Crystal; Symmetry; Case; Theory; Mean atomic volume [Å³ per atom]; experiment
BeO; P42/mnm; at 2.5 GPa; WC; 7.2; BeO (P42/mnm) at ambient pressure: volume 6.97 Å³/atom (diffraction)